First-principles data

optB88-vdW run on β-Ge3N4 in P63/m, C substituting for N (site 2 of 2), 1 in 16 finished: calculated largest eigenvalue gap in the neighborhood of the Fermi level = 0.673 eV, calculated energy separation between the highest filled and lowest empty states = 0.407 eV
LDA run on trigonal ordered ZnSe0.5Te0.5 in P3m1 finished: calculated largest eigenvalue gap in the neighborhood of the Fermi level = 0.243 eV, calculated energy separation between the highest filled and lowest empty states = 0.243 eV; vs expt.: ZnSe0.5Te0.5 (alloy, F-43m): band gap 2.3 eV
HSEsol run on tetragonal ordered AlSb0.5As0.5 in P-4m2, Va_As[0] defect, 32-atom simulation cell finished: calculated largest eigenvalue gap in the neighborhood of the Fermi level = 0.781 eV, calculated energy separation between the highest filled and lowest empty states = 0.000 eV
HSE06 run on hexagonal SnC in P6_3mc finished: calculated largest eigenvalue gap in the neighborhood of the Fermi level = 1.701 eV, calculated energy separation between the highest filled and lowest empty states = 1.701 eV
optB88-vdW run on zinc-blende GaN in F-43m, Si_Ga defect, substituted fraction x = 1/16 finished: calculated largest eigenvalue gap in the neighborhood of the Fermi level = 1.920 eV, calculated energy separation between the highest filled and lowest empty states = 0.000 eV; vs expt.: undoped GaN (zincblende, F-43m): band gap 3.3 eV (low temperature)
GGA-PBE run on monoclinic In5AlP6 in Pm, As_P defect (site 3 of 6), substituted fraction x = 1/12 finished: calculated largest eigenvalue gap in the neighborhood of the Fermi level = 0.630 eV, calculated energy separation between the highest filled and lowest empty states = 0.630 eV
GGA-PBE run on NaSbO3 in Fd-3m, neutral Na vacancy, 40-atom cell finished: calculated largest eigenvalue gap in the neighborhood of the Fermi level = 1.409 eV, calculated energy separation between the highest filled and lowest empty states = 0.000 eV; vs expt.: undoped NaSbO3 (ilmenite, R-3): band gap 3.6 eV
GGA-PBE run on cubic SrI2 in Fm-3m, Va_Sr[0] defect, 24-atom simulation cell finished: calculated largest eigenvalue gap in the neighborhood of the Fermi level = 3.134 eV, calculated energy separation between the highest filled and lowest empty states = 0.000 eV
GGA-PBEsol run on monoclinic B2NP in Cm finished: calculated largest eigenvalue gap in the neighborhood of the Fermi level = 0.655 eV, calculated energy separation between the highest filled and lowest empty states = 0.655 eV
PBEsol0 run on trigonal WMoSe2S2 in P3m1, Bi_S defect (site 2 of 4), substituted fraction x = 1/12 (remark: doubtful) finished: calculated largest eigenvalue gap in the neighborhood of the Fermi level = 0.523 eV; vs expt.: WMoSe2S2 (alloy, P63/mmc): optical gap 1.74 eV (nanostructure, UV-Vis absorbance)
r²SCAN run on cubic ordered Mg0.75Zn0.25S in Pm-3m finished: calculated largest eigenvalue gap in the neighborhood of the Fermi level = 0.585 eV, calculated energy separation between the highest filled and lowest empty states = 0.585 eV
rVV10 run on trigonal Y2Ge2Te5 in P-3m1 finished: calculated largest eigenvalue gap in the neighborhood of the Fermi level = 0.914 eV, calculated energy separation between the highest filled and lowest empty states = 0.914 eV
PBE0@PBE run on hexagonal MoSeTe in P-6m2, Te_Mo[0] defect (next to 6 Se), 24-atom simulation cell (remark: doubtful: the step to a band edge, which was taken from another method's bands, may not hold here) finished: calculated largest eigenvalue gap in the neighborhood of the Fermi level = 0.763 eV, calculated energy separation between the highest filled and lowest empty states = 0.763 eV
GGA-PBE run on orthorhombic MgCd2S3 in Pmn2_1 finished: calculated largest eigenvalue gap in the neighborhood of the Fermi level = 1.606 eV, calculated energy separation between the highest filled and lowest empty states = 1.606 eV
HSE03 run on cubic Rb3CsCl3I in Pm-3m, Se_I defect, substituted fraction x = 1/4 finished: calculated largest eigenvalue gap in the neighborhood of the Fermi level = 3.149 eV, calculated energy separation between the highest filled and lowest empty states = 1.269 eV, total magnetic moment per cell = 1 μB, largest single-site spin moment (m_max) = 0.514 μB
GGA-PBEsol run on rhombohedral ScBiAl2O6 in R3, Va_Bi[0] defect, 40-atom simulation cell finished: calculated largest eigenvalue gap in the neighborhood of the Fermi level = 3.521 eV, calculated energy separation between the highest filled and lowest empty states = 0.000 eV
PBE0 run on trigonal MgZn3S3Te in P3m1, Sb_Te defect, substituted fraction x = 1/4 (remark: doubtful) finished: calculated largest eigenvalue gap in the neighborhood of the Fermi level = 0.551 eV, total magnetic moment per cell = 0.000 μB, largest single-site spin moment (m_max) = 0.000 μB
vdW-DF-C09 run on triclinic SiO2 in P1, Va_O[0] defect (site 4 of 8), 24-atom simulation cell finished: calculated largest eigenvalue gap in the neighborhood of the Fermi level = 4.892 eV, calculated energy separation between the highest filled and lowest empty states = 4.892 eV; vs expt.: undoped SiO2 (amorphous, fused silica): band gap 8.7 eV
LDA run on wurtzite CdS, P_S defect, biaxial ε∥ = +0.75% on (0001), doping level 1/18 (remark: doubtful: the moment doesn't fit the electron count, so bands are partly filled on this k-mesh) finished: calculated largest eigenvalue gap in the neighborhood of the Fermi level = 0.890 eV, calculated energy separation between the highest filled and lowest empty states = 0.000 eV; vs expt.: undoped CdS (P63mc): band gap 2.4 eV (295 K)
GGA-PBE run on 2H-SiC in P63mc, B substituting for C, 1 in 18 finished: calculated largest eigenvalue gap in the neighborhood of the Fermi level = 2.113 eV, calculated energy separation between the highest filled and lowest empty states = 0.000 eV; vs expt.: undoped SiC (2H, P63mc): band gap 3.3 eV (298 K, indirect, approximate)
PBE+D3(BJ) run on trigonal ordered GaSe0.75S0.25 in P3m1, S_Se[0] defect (site 2 of 3), biaxially strained by +2% in the (0001) plane, cell of 32 atoms (remark: doubtful) finished: calculated largest eigenvalue gap in the neighborhood of the Fermi level = 0.501 eV
HSEsol run on Al4TaNb3O16 in Immm, Ge substituting for Al (site 1 of 2), 1 in 4 finished: calculated largest eigenvalue gap in the neighborhood of the Fermi level = 1.507 eV, calculated energy separation between the highest filled and lowest empty states = 1.014 eV, total magnetic moment per cell = 0.988 μB, largest single-site spin moment (m_max) = 0.410 μB
HSEsol run on hexagonal AlBNP in P-6m2, at a (0001) biaxial strain of +1.5%, indices referred to the ordered structure's axes finished: calculated largest eigenvalue gap in the neighborhood of the Fermi level = 1.187 eV, calculated energy separation between the highest filled and lowest empty states = 1.187 eV
AM05 run on hafnon (HfSiO4) finished: calculated largest eigenvalue gap in the neighborhood of the Fermi level = 5.179 eV, calculated energy separation between the highest filled and lowest empty states = 5.179 eV; vs expt.: HfSiO4 (amorphous): band gap 6.0 eV